| compound | symmetry | system | functional | remark | result | experiment |
|---|---|---|---|---|---|---|
| Ca2Sc2Sb2P | I4/mmm | (100) surface plane, d_slab = 4.8 Å | r2SCAN+SOC | - | average DOS within approximately ±0.2 eV of the Fermi level 0.732 states/eV per atom | - |
| NiAs-type barium oxide | - | Br atom occupying an O lattice site, 6.25% Br-doped | DFT-r2SCAN | doubtful | total spin magnetic moment of the cell 0.105 Bohr magnetons; largest atomic spin magnetic moment 0.003 Bohr magnetons | - |
| CoTeS | P3m1 | sheet, 1 layer | DFT (LDA) | doubtful | work function φ 4.6 eV | - |
| tellurantimony (antimony telluride) | - | Co atom occupying a Sb lattice site, site fraction 1/14 | r2SCAN+rVV10 | - | unit-cell parameter a 4.245 angstrom; lattice constant c 30.82 angstrom; average distance from the dopant site to its 6 nearest neighbors 2.652 angstrom; volume change per atom -2.197 % | - |
| LaY4Ag | P4/mmm | - | DFT-PBEsol | - | wavenumber of the lowest-lying optical phonon at the Brillouin zone centre (negative if imaginary) 52.61 1/cm | - |
| ScNbO4 | Pnc2 | Sb substituting for Nb, 1 in 8 | DFT-r2SCAN | - | unit-cell parameter a 5.116 angstrom; lattice constant b 4.809 angstrom; lattice constant c 5.689 angstrom; average distance from the dopant site to its 4 nearest neighbors 1.951 angstrom; volume change per atom -0.142 % | - |
| Mg2Zn6S2Te5I | Cm | far pair | DFT-PBEsol | doubtful | pair interaction energy (negative = attractive) -0.568 eV | - |
| La8PtAs3Te4 | R-3m | Br atom occupying a Te lattice site (site 1 of 2), site fraction 1/8 | DFT-PBEsol | - | average DOS within approximately ±0.4 eV of the Fermi level 0.620 states/eV per atom | - |
| RbK2P | Fm-3m | (110) surface plane, d_slab = 8.4 Å | DFT (LDA) | doubtful: it includes the strain energy of another functional's geometry | E_surf 0.4 J/m² | - |
| Ba4SnF10 | I4/m | (101) surface plane, d_slab = 10.3 Å | GAM | - | electron affinity χ 0.8 eV | - |
| In2S3 | R-3c | Ni substituting for In, 1 in 12 | DFT-r2SCAN | - | calculated maximum gap around the Fermi energy 0.758 eV; calculated HOMO-LUMO gap 0.000 eV | undoped In2S3 (I41/amd): band gap = 2.12 eV (powder, optical characterisation) |
| K2HfH6 | P-62m | (10-10) surface plane, d_slab = 21.7 Å | DFT-HSE06 | - | calculated smallest direct gap 4.014 eV | - |
| Ti2WCu4Al | P21/m | - | PET-OMat-S (machine-learned potential) | - | wavenumber of the lowest-lying optical phonon at the Brillouin zone centre (negative if imaginary) 75.46 1/cm | - |
| HfCuZn | P31m | In atom occupying a Zn lattice site, site fraction 1/9 | SCAN+rVV10 | - | average DOS within approximately ±0.4 eV of the Fermi level 0.515 states/eV per atom | - |
| Cs2CrF6 | Fm-3m | (110) surface plane, d_slab = 12.6 Å | r2SCAN+rVV10 | - | ionization potential 6.5 eV | - |
| Zr4CuAs | P4/mcc | (101) surface plane, d_slab = 6.2 Å | DFT-HSE06 | doubtful: it includes the strain energy of another functional's geometry | E_surf 1.8 J/m² | - |
| Lu2HfIn5 | Cmmm | - | PET-OMAD-S (machine-learned potential) | - | V/N 23 Å³/atom | - |
| PtNb2S4Se2 | C2/m | - | rVV10 | - | average DOS within approximately ±0.4 eV of the Fermi level 0.184 states/eV per atom; shear modulus (VRH average) 22.06 GPa; Young's modulus E in the Hill approximation 56.77 GPa; Hill-averaged Poisson ratio 0.287 | - |
| Cu3AsS4 | I-42m | Hg atom occupying a Cu lattice site (site 1 of 2), site fraction 1/15 | mBEEF | - | average DOS within approximately ±0.4 eV of the Fermi level 0.218 states/eV per atom | - |
| SnMoSe3Te | Pm | ultrathin sheet, 1L nanosheet | DFT-r2SCAN | - | calculated E_gap 0.0 eV | - |
| HfZr2VTe8 | P2/m | neutral Te vacancy (site 1 of 4), periodic cell with 24 atoms | r2SCAN+D3(BJ) | - | average outward movement of the atoms coordinating the defect site 0.294 angstrom; largest host-atom relaxation distance 0.315 angstrom | - |
| scheelite calcium tungstate | - | Zr atom occupying a Ca lattice site, 12.5% Zr-doped | DFT-PBEsol | - | total spin magnetic moment of the cell 2 Bohr magnetons; largest atomic spin magnetic moment 0.339 Bohr magnetons | - |
| Co3Ag | P-6m2 | (11-20) surface, 6.4 Å film | DFT-PBEsol | - | work function φ 4.5 eV | - |
| NiCu6Zn | P4/mmm | - | DFT (LDA) | doubtful: it includes the strain energy of another functional's geometry | heat of formation 0.0 eV atom⁻¹ | - |